According to HSE06@PBE, ordered Ga1.5Al0.5O3 in #8 (+2% uniaxial strain along [010]) has a theoretical bandgap of 4.5 eV. Experimentally, Ga1.5Al0.5O3 (alloy, monoclinic beta, C2/m) has a band gap of 5.15 eV (film, XPS energy loss onset).

At the DFT-r2SCAN level, Na3Ag2V2F13 in #12 shows a largest atomic spin magnetic moment of 1.020 μ_B.

According to CHGNet 0.3.0 (machine-learned potential), Te-I (remark: doubtful: it relaxed to a cell whose proportions differ from the given one's by over 8%) has an atomic volume of 38 Å³/atom. When it is measured, the volume is 33.77 Å³/atom (diffraction).

According to DFT-PBE, Zn2InPO2 in #139 has an electronic density of states near the Fermi level (within about 0.2 eV) of 0.170 states/eV per atom.